{"formula": "PtSeTe", "sg": "P3m1", "case": "(11-20) surface, 7.9 Å film", "xc": "DFT (PBEsol)", "mean density of states in a window of roughly ±0.2 eV centred on E_F [states/eV per atom]": 0.678}
{"formula": "Ru3IrO8", "sg": "Pmmm", "xc": "MACE-MPA-0 (machine-learned potential)", "formation energy [eV atom⁻¹]": -1.1}
{"formula": "Al₈C₃Ge₃", "sg": "Cm, #8", "xc": "PET-MAD-S 1.6 (machine-learned potential)", "formation energy [eV atom⁻¹]": 0.1}
{"formula": "B₂Te₅", "sg": "I4/m, #87", "xc": "revPBE", "remark": "doubtful: it includes the strain energy of another functional's geometry", "formation energy [eV atom⁻¹]": 0.2}
{"formula": "PtAuSn4", "sg": "R-3m", "case": "Pb substituting for Sn (10-fold site), 1 in 16", "xc": "DFT (PBE)", "substitutional energy [eV]": 0.3}
{"formula": "sillimanite (Al₂SiO₅)", "case": "neutral Si-on-Al antisite (6-fold site), 32-atom host supercell, chemical potentials taken from the elemental phases", "xc": "LAK", "remark": "doubtful: it includes the strain energy of another functional's geometry", "energy of formation [eV]": 6.2}
{"formula": "Al", "xc": "PET-MAD-S 1.6 (machine-learned potential)", "atomic volume [Å3/atom]": 16, "measured": "volume 16.60 Å³/atom (diffraction)"}
{"formula": "SnCuO₂", "sg": "P4mm, #99", "case": "ultrathin sheet, 2-layer stack", "xc": "PBE+D3(BJ)", "cleavage energy E_cl [J/m2]": 0.4}
{"formula": "GeSiN₂O", "sg": "Cm, #8", "xc": "DFT (PBE)", "cell parameter a [Å]": 10.27, "b [Å]": 3.006, "unit-cell parameter c [Å]": 4.822, "ρ [g cm⁻³]": 3.636, "mean nearest-neighbor separation [Å]": 1.712, "β (conventional cell) [degrees]": 117.4}
{"formula": "Zr₂HfCN₂(010) slab", "sg": "Imm2, #44", "case": "film thickness 6.9 Å", "xc": "DFT (PBE)", "remark": "doubtful: it includes the strain energy of another functional's geometry", "surface energy per unit area [J/m2]": 1.5}
{"formula": "NbSi₂C₃", "sg": "P3m1, #156", "xc": "DFT (PBE)", "mean density of states in a window of roughly ±0.4 eV centred on E_F [states/eV per atom]": 0.361}
{"formula": "CuPt-ordered In₂PAs(11-20) slab", "case": "film thickness 8.5 Å", "xc": "DFT-LDA", "CBM depth below vacuum [eV]": 4.3}
{"formula": "AlMoB MAB phase(001) slab", "sg": "Cmcm, #63", "case": "film thickness 7.7 Å", "xc": "DFT (PBEsol)", "work function Φ [eV]": 4.4}
{"formula": "Ni₃PtCo₃Fe", "sg": "P4mm, #99", "xc": "MACE-MPA-0 (machine-learned potential)", "atomic volume [Å3/atom]": 12}
{"formula": "CrNaSe₂", "sg": "R-3m, #166", "case": "Se-site Sb, 1/14 substitution", "xc": "r2SCAN meta-GGA", "total spin magnetic moment of the cell [μ_B]": 20.04, "maximum spin magnetic moment on a single atom [μ_B]": 2.990}
{"formula": "LuH₂", "sg": "I4/mmm, #139", "case": "neutral missing H atom, biaxially strained by -2% in the (001) plane, supercell of 24 atoms, hydrogen-rich", "xc": "LAK", "remark": "doubtful: it includes the strain energy of another functional's geometry", "energy of formation [eV]": 1.4}
{"formula": "AlGa₃InY₃N₈", "sg": "C222, #21", "xc": "DFT (PBEsol)", "mean Ga–neighbor distance (6 nearest neighbors) [Å]": 2.226}
{"formula": "MoWS₂Se₂", "sg": "Cm, #8", "case": "ultrathin sheet, 2-layer stack", "xc": "HSE06@PBE", "remark": "doubtful", "CBM depth below vacuum [eV]": 3.7}
{"formula": "Hf", "case": "(11-20)-oriented film, ≈10-Å-thick layer", "xc": "DFT (PBEsol)", "remark": "doubtful", "mean density of states in a window of roughly ±0.2 eV centred on E_F [states/eV per atom]": 0.803}
{"formula": "Al₄Ni₃Pt", "sg": "C2/m, #12", "xc": "r2SCAN meta-GGA", "mean density of states in a window of roughly ±0.4 eV centred on E_F [states/eV per atom]": 0.376}
{"formula": "CoAg", "sg": "P-6m2", "xc": "RPBE", "total magnetic moment per atom [Bohr magnetons per atom]": 0.9}
{"formula": "VFe₂N₃(11-20) slab", "sg": "P3m1, #156", "case": "film thickness 6.0 Å", "xc": "MACE-MPA-0 (machine-learned potential)", "surface energy per unit area [J/m2]": 1.1}
{"formula": "Bi2SSeTe", "sg": "R3m", "case": "sheet, 3 layers", "xc": "PBE+D3(BJ)", "mean nearest-neighbor separation [Å]": 2.944, "z_max − z_min of the atomic positions [Å]": 26.22, "mean interlayer d-spacing [Å]": 9.640}
{"formula": "Si₃GeSn₂(100) slab", "sg": "Imm2, #44", "case": "8.2 Å thick hydrogen-passivated film", "xc": "DFT (PBEsol)", "film thickness t between the outermost non-hydrogen atom centers [Å]": 6.282, "d_min (non-H atoms only) [Å]": 2.339}
{"formula": "L12 Au₃Pt", "case": "neutral missing Au atom, 32-atom supercell", "xc": "DFT (PBEsol)", "mean density of states in a window of roughly ±0.4 eV centred on E_F [states/eV per atom]": 0.486}
{"formula": "HfNbS4", "sg": "P2/m", "xc": "DFT (PBE)", "mean density of states in a window of roughly ±0.2 eV centred on E_F [states/eV per atom]": 0.378}
{"formula": "B20 MnSi", "sg": "P213", "case": "(001) surface, 9.0 Å film", "xc": "DFT (PBE)", "total magnetic moment per atom [Bohr magnetons per atom]": 0.8}
{"formula": "BiAgAsI(11-20) slab", "sg": "R3m, #160", "case": "film thickness 8.3 Å", "xc": "DFT (PBE)", "remark": "doubtful: the cells may differ in a second way, such as a distortion that only some of them made, so their differences needn't come from the stated change", "surface energy per unit area [J/m2]": 0.2}
{"formula": "Li4SeSO8", "sg": "P-1", "xc": "DFT (PBE)", "remark": "doubtful: it includes the strain energy of another functional's geometry", "mixing enthalpy with respect to P21/c Li₂SO₄ and P21/c Li₂SeO₄ [meV atom⁻¹]": 3.075}
{"formula": "Sn₃HfSe₃S₅", "sg": "Cm, #8", "xc": "DFT (PBE)", "remark": "doubtful: it includes the strain energy of another functional's geometry", "mixing enthalpy with respect to Cm Sn₄Se₃S₅ and Cm Hf₄Se₃S₅ [meV atom⁻¹]": 32.24}
{"formula": "MgZn4O5", "sg": "I4/mmm", "case": "(110) surface, 6.4 Å film", "xc": "B3LYP", "valence band maximum below the vacuum level [eV]": 5.9}
{"formula": "SnGeTe₂(010) slab", "sg": "Cm, #8", "case": "film thickness 4.3 Å", "xc": "HSE06@PBE", "valence band maximum below the vacuum level [eV]": 4.6}